Calculated properties

PBEsol predicts that RbYCdN$_{2}$ in P222 has a ρ of 4.375 g cm⁻³ and a mean distance to the closest neighbouring atom of 2.468 Å.
As measured, LiNbO2 (P63/mmc) has a volume of 9.66 Å³/atom (diffraction). SevenNet-l3i5 (machine-learned potential) gives LiNbO$_{2}$ (lithium niobite) in P$\bar{6}$m2 an average volume per atom of 10 Å³/atom.
PBEsol gives Cd4SiS6 in Cc (+4.5% shear strain between [010] and [001]) a mean distance to the closest neighbouring atom of 2.340 Å, a smallest first-neighbour distance of silicon of 2.109 Å and a longest Si bond length in the first coordination shell of 2.144 Å.
LDA gives BaMnAsBi in I4/mmm (remark: doubtful: it includes the strain energy of another functional's geometry) an E$_{f}$ of -0.5 eV per atom.
In experiments on KZnF3 (Pm-3m), the volume is 13.29 Å³/atom (diffraction). PET-OMat-S (machine-learned potential) gives potassium zinc fluoride fluoroperovskite an average volume per atom of 14 Å³/atom.
EAM (force field) gives Fe$_{3}$Co$_{2}$Ni in Cmmm (+3% uniaxial strain parallel to [100]) (remark: doubtful: it relaxed to a cell whose proportions differ from the given one's by over 8%) a ΔE vs. the undeformed cell of 4.680 meV/atom and a σ (uniaxial, tension positive) of 4.571 GPa.
PW91 gives simple cubic tin (remark: doubtful) a density of states N(E) averaged over approximately E$_{F}$ ± 0.2 eV of 0.569 states/eV per atom and an average Fermi velocity of 13.27 10⁵ m/s.
r²SCAN+D3(BJ) predicts that VSnS2Se2 in P3m1 (-0.8% biaxial strain in the (0001) plane) has a net magnetization of 0.2 μ_B/atom.
In experiments on KCoF3 (cubic perovskite, Pm-3m) at ambient pressure, the density is 3.821 g/cm³ (298 K, X-ray density). r2SCAN predicts that KCoF$_{3}$ (potassium cobalt fluoride) in P4/mmm (under 4.5 GPa) has a ρ of 4.108 g cm⁻³, a mean distance to the closest neighbouring atom of 2.147 Å, a smallest first-neighbour distance of potassium of 2.800 Å, a longest K bond length in the first coordination shell of 2.813 Å and a volume change of -4.503 %.
When Rb2S (Fm-3m) is measured, the density is 2.91 g/cm³ (293 K). PBEsol gives Ni2In-type rubidium sulfide a ρ of 3.553 g cm⁻³, a mean distance to the closest neighbouring atom of 3.320 Å, an a of 5.465 Å and a mean radius of the first coordination shell around the rubidium site of 3.564 Å.
PBEsol predicts that HfWTi3C5 in R3m (+3% uniaxial strain along [0001]) has an average transverse strain of -0.667 %.
PBEsol predicts that Cd4SSeTe2 in R3m (remark: doubtful: it includes the strain energy of another functional's geometry) has an E$_{f}$ of -0.4 eV per atom.
PBEsol gives TaCrN$_{2}$ in P$\bar{6}$m2 (with the lattice vectors of TaVN$_{2}$) a density of states N(E) averaged over approximately E$_{F}$ ± 0.2 eV of 0.604 states/eV per atom, an average Fermi velocity of 2.096 10⁵ m/s, a spin polarisation near the Fermi level of 63.97 % and a highest spin moment of any atom of 0.695 μB.
PBEsol gives FeNiP$_{2}$Cl$_{2}$ in Pm (under 6 GPa) an average volume per atom of 14 Å³/atom.
r2SCAN predicts that C15 lanthanum dialuminide (under 3 GPa) (remark: without LO-TO splitting) has a highest-frequency Γ mode without LO–TO splitting of 338 cm-1.
revTPSS gives Pt$_{2}$Al$_{3}$ in P$\bar{3}$m1 (under 12 GPa) a density of states N(E) averaged over approximately E$_{F}$ ± 0.2 eV of 0.167 states/eV per atom.
GLLB-SC predicts that a sheet of InGaS2 (-0.5% uniaxial strain along a shortest lattice vector) has an electron band mass of 0.28 m_0.
PBE+D3(BJ) predicts that K2NiF4-type Rb$_{2}$MgF$_{4}$ in I4/mmm has a calculated band-gap energy of 6.4 eV.
LDA predicts that In$_{3}$AlO$_{6}$ in R3 (-1% (10$\bar{1}$0) biaxial strain) has an average volume per atom of 11 Å³/atom.
optB88-vdW predicts that Al$_{2}$PSb in P4/mmm (under 1.5 GPa) has a density of states N(E) averaged over approximately E$_{F}$ ± 0.2 eV of 0.544 states/eV per atom.
Experiment gives Co (Fm-3m) a volume of 11.17 Å³/atom (diffraction). EAM (force field) predicts that Co in Fm-3m has an average volume per atom of 11 Å³/atom.
PBEsol predicts that Zn$_{4}$TeSe$_{3}$ in P$\bar{4}$3m (remark: doubtful) has a direction-averaged optical dielectric constant of 8.151.
PW91 predicts that a free-standing 2D crystal of GaTe (gallium telluride) (with the lattice vectors of GaSe) has a calculated band-gap energy of 0.6 eV.
PBE gives alpha-Ga2O3 in R-3c (-1.5% biaxial strain in the (11-20) plane, other dimensions held) (remark: doubtful) an orientationally averaged effective hole mass (harmonic average) of 1.380 m_0 and a ΔE vs. the undeformed cell of 7.043 meV/atom.